{"compound": "tetragonal GeO2", "space_group": "I4_1/amd, no. 141", "measured": "GeO2 (rutile, P42/mnm): highest zone-centre phonon 870 cm⁻¹ (B2g Raman)", "method": "DFT (r2SCAN)", "remark": "without LO-TO splitting", "highest zone-center phonon [cm-1]": 829}
{"compound": "rhombohedral C5P4", "space_group": "R3c, no. 161", "method": "rVV10", "remark": "without LO-TO splitting", "highest zone-center phonon [cm-1]": 1493}
{"compound": "orthorhombic Al2Te5", "space_group": "Cmc2_1, no. 36", "system": "(001)-plane biaxial strain: -1%", "method": "HSE06+D3", "remark": "without LO-TO splitting", "highest zone-center phonon [cm-1]": 395}
{"compound": "tetragonal PbSn4SeTe4", "space_group": "I4mm, no. 107", "system": "(100)-plane biaxial strain: +3%", "method": "DFT (PBEsol)", "remark": "without LO-TO splitting", "highest zone-center phonon [cm-1]": 131}
{"compound": "SiSe2", "space_group": "C2221", "measured": "SiSe2 (bulk chain structure of edge-sharing tetrahedra, Ibam): highest zone-centre phonon 515 cm⁻¹ (Raman)", "method": "DFT (PBEsol)", "remark": "without LO-TO splitting", "highest zone-center phonon [cm-1]": 450}
{"compound": "ZrTiS6", "space_group": "Pm", "system": "+1.8% shear strain between [010] and [001]", "method": "rVV10", "remark": "without LO-TO splitting", "highest zone-center phonon [cm-1]": 534}
{"compound": "CsKCd2As2", "space_group": "P4mm", "method": "DFT (PBEsol)", "remark": "without LO-TO splitting", "highest zone-center phonon [cm-1]": 173}
{"compound": "tetragonal Ba3In2O6", "space_group": "I4/mmm, no. 139", "system": "[110]–[001] shear strain: +3%", "method": "hybrid DFT (HSE06)", "remark": "without LO-TO splitting", "highest zone-center phonon [cm-1]": 577}
{"compound": "orthorhombic Ti2MoWGe4Si4", "space_group": "C222, no. 21", "method": "PET-OMat-S (machine-learned potential)", "remark": "without LO-TO splitting", "highest zone-center phonon [cm-1]": 397}
{"compound": "α-GeTe", "space_group": "R3m, no. 160", "system": "[1-100] axis strained uniaxially by +0.5%", "measured": "unstrained GeTe (rhombohedral, R3m): highest zone-centre phonon 122 cm⁻¹ (A1 mode, Raman)", "method": "hybrid DFT (HSE06)", "remark": "without LO-TO splitting", "highest zone-center phonon [cm-1]": 155}
{"compound": "rhombohedral Cd3SnS3Te", "space_group": "R3m, no. 160", "system": "fixed Cd3ZnS3Te cell", "method": "hybrid DFT (HSE06)", "remark": "without LO-TO splitting", "highest zone-center phonon [cm-1]": 294}
{"compound": "InAg", "space_group": "P63/mmc", "method": "DFT (r2SCAN)", "remark": "without LO-TO splitting", "highest zone-center phonon [cm-1]": 171}
{"compound": "trigonal TiPt2S2Se4", "space_group": "P3m1, no. 156", "system": "fixed HfPt2S2Se4 cell", "method": "r2SCAN+D3(BJ)", "remark": "without LO-TO splitting", "highest zone-center phonon [cm-1]": 320}
{"compound": "tetragonal Ti4Cr", "space_group": "I4/m, no. 87", "system": "(001)-plane biaxial strain: +3%", "method": "HSE12s", "remark": "without LO-TO splitting", "highest zone-center phonon [cm-1]": 294}
{"compound": "tetragonal MgCo", "space_group": "P4/mmm, no. 123", "method": "HSEsol", "remark": "without LO-TO splitting", "highest zone-center phonon [cm-1]": 294}
{"compound": "tetragonal LaPd3Si", "space_group": "P4mm, no. 99", "method": "MACE-MPA-0 (machine-learned potential)", "remark": "without LO-TO splitting", "highest zone-center phonon [cm-1]": 346}
{"compound": "tetragonal Ca2VO4", "space_group": "I4/mmm, no. 139", "method": "PET-OMat-S (machine-learned potential)", "remark": "without LO-TO splitting", "highest zone-center phonon [cm-1]": 620}
{"compound": "hexagonal Na3Ca3P2Sb", "space_group": "P-62m, no. 189", "method": "PET-OMat-S (machine-learned potential)", "remark": "without LO-TO splitting", "highest zone-center phonon [cm-1]": 239}
{"compound": "Li2MgSiSe4", "space_group": "I-4", "method": "DFT (r2SCAN)", "remark": "without LO-TO splitting", "highest zone-center phonon [cm-1]": 418}
{"compound": "MgHgS2", "space_group": "P-4m2", "system": "-2% uniaxial strain along [100]", "method": "DFT (PBEsol)", "remark": "without LO-TO splitting", "highest zone-center phonon [cm-1]": 347}
{"compound": "tetragonal TiPtPdZn", "space_group": "I-4m2, no. 119", "method": "DFT (PBEsol)", "remark": "without LO-TO splitting", "highest zone-center phonon [cm-1]": 250}
{"compound": "tetragonal AgCuIn2S4", "space_group": "I-4, no. 82", "system": "under an applied pressure of 4 GPa", "method": "DFT (PBEsol)", "remark": "without LO-TO splitting", "highest zone-center phonon [cm-1]": 340}
{"compound": "tetragonal Ca3Zn2Ga", "space_group": "P4/mmm, no. 123", "system": "(100)-plane biaxial strain: -0.5%", "method": "DFT (PBEsol)", "remark": "without LO-TO splitting", "highest zone-center phonon [cm-1]": 180}
{"compound": "B-type Sc2O3", "system": "[001] axis strained uniaxially by -1.5%", "measured": "unstrained Sc2O3 (Ia-3): highest zone-centre phonon 669 cm⁻¹ (powder, Raman)", "method": "DFT (PBEsol)", "remark": "without LO-TO splitting", "highest zone-center phonon [cm-1]": 684}
{"compound": "orthorhombic ScHf4Ti", "space_group": "Amm2, no. 38", "system": "(100)-plane biaxial strain: +2.4%", "method": "DFT (PBEsol)", "remark": "without LO-TO splitting", "highest zone-center phonon [cm-1]": 215}
{"compound": "rhombohedral Pb3MoO6", "space_group": "R-3, no. 148", "system": "fixed Ca3MoO6 cell", "method": "hybrid DFT (HSE06)", "remark": "without LO-TO splitting", "highest zone-center phonon [cm-1]": 805}
{"compound": "cubic Ru3Al", "space_group": "Fm-3m, no. 225", "system": "fixed Fe3Al cell", "method": "DFT (r2SCAN)", "remark": "without LO-TO splitting", "highest zone-center phonon [cm-1]": 384}
{"compound": "hexagonal NiCu2Sn2", "space_group": "P-6m2, no. 187", "system": "[1-100]–[0001] shear strain: +3.6%", "method": "DFT (r2SCAN)", "remark": "without LO-TO splitting", "highest zone-center phonon [cm-1]": 245}
{"compound": "tetragonal InPO4", "space_group": "I4_1/amd, no. 141", "method": "PET-OMAD-S (machine-learned potential)", "remark": "without LO-TO splitting", "highest zone-center phonon [cm-1]": 1029}
{"compound": "cubic Ti3Ge", "space_group": "Pm-3n, no. 223", "method": "DFT (r2SCAN)", "remark": "without LO-TO splitting", "highest zone-center phonon [cm-1]": 347}
{"compound": "monoclinic Co2SbAsS2", "space_group": "P2_1, no. 4", "method": "DFT (r2SCAN)", "remark": "without LO-TO splitting", "highest zone-center phonon [cm-1]": 394}
{"compound": "hexagonal SrHOI", "space_group": "P6_3mc, no. 186", "system": "(0001)-plane biaxial strain: -1%", "method": "DFT (PBEsol)", "remark": "without LO-TO splitting", "highest zone-center phonon [cm-1]": 3556}